How well do first-principles methods describe C6H9N2O5P (Cc)?

### Volume
| source | value | notes |
|---|---|---|
| r2SCAN+rVV10 | 9.41 Å³/atom | calculated |
| experiment | 9.93 Å³/atom | 293 K, diffraction |